DFT results

Y2Ru2O7 (space group Fd-3m), -1% biaxial strain in the (001) plane by HSE06 hybrid DFT (remark: doubtful: the run may have ended in a false, metastable or unconverged electronic or spin state) → max. atomic spin moment ms 0.069 μ_B; vs experimental value: unstrained Y2Ru2O7 (cubic pyrochlore, Fd-3m): ordered moment = 1.36 μB (for Ru, neutron powder diffraction)
C10H7N3 (space group P-1, no. 2) by HSE12s → calculated smallest direct gap 3.102 eV
URhIn (space group P-62m) by DFT-LDA → mean density of states in a window of roughly ±0.2 eV centred on EF 2.211 states/eV per atom, spin polarization near EF 60.33 %, max. atomic spin moment ms 1.598 μ_B
Co3GaAl2 intermetallic (space group I4/mmm, no. 139), I4/mmm ordered phase, 56% dissimilar pairs by r2SCAN meta-GGA → ΔEf -0.45 eV/atom
Au2CuIn4 intermetallic (space group C2/m, no. 12), at p = 1 GPa by SG4 → V/N 20.2 Å3/atom
TaCo intermetallic (space group Pm-3m, no. 221), biaxial ε∥ = -1%, (001) plane by HSE06 hybrid DFT (remark: not the ground state) → magnetization M 0.96 μ_B/atom
ZrMoWO8 (space group Cm), at 12 GPa by HSE12s → calculated smallest direct gap 4.732 eV
Ti4CrCN4 (space group I4mm) by HSE06 hybrid DFT → magnetization M 0.26 μ_B/atom
Ta2W6NbMo intermetallic (space group Amm2, no. 38) by HSEsol → mean density of states in a window of roughly ±0.2 eV centred on EF 0.373 states/eV per atom
Cu2CdGeSe2Te2 (space group C2) by MACE-MPA-0 (machine-learned potential) → G_VRH 17.15 GPa, Young's modulus (Voigt–Reuss–Hill average) 45.73 GPa, νH 0.333, isotropic aggregate VP 3.495 km/s, transverse wave speed cT in a polycrystalline solid 1.748 km/s, Debye characteristic temperature from elastic data 195.0 K
C18H8Se4 (space group P21/c, no. 14) by HSE06+D3 → calculated smallest direct gap 2.550 eV, harmonic average of the effective mass of holes over crystal directions 1.221 m₀
platinum monosulfide (space group P42/m, no. 84), shear strain of +0.75% between the [100] and [001] directions by r2SCAN meta-GGA (remark: doubtful) → harmonic average of the effective mass of holes over crystal directions 0.699 m₀
zinc gold gallium selenide (Zn2AuGaSe4) (space group Amm2, no. 38) by GGA-PBEsol → optical reflectance for 589 nm light 26.34 %, n at 589 nm 2.906, extinction coefficient κ (λ = 589 nm) 0.724, n at 193 nm 1.938, extinction coefficient κ (λ = 193 nm) 2.258
ErZrCo2 (space group Fm-3m), +3% biaxial strain in the (110) plane, other dimensions held by HISS → mean density of states in a window of roughly ±0.2 eV centred on EF 0.384 states/eV per atom, spin polarization near EF 31.64 %, max. atomic spin moment ms 2.729 μ_B
indium aluminum phosphide (In3Al2P5) (space group C2/m, no. 12), biaxial ε∥ = -1.2%, (001) plane by PET-OMat-S (machine-learned potential) → E_strain 2.638 meV/atom, half-trace of the in-plane stress tensor (compression negative) -1.853 GPa
iron telluride (FeTe3) (space group P21/m, no. 11), at the lattice parameters of TiTe3 by PBEsol+DMFT → calculated electronic band gap 0.00 eV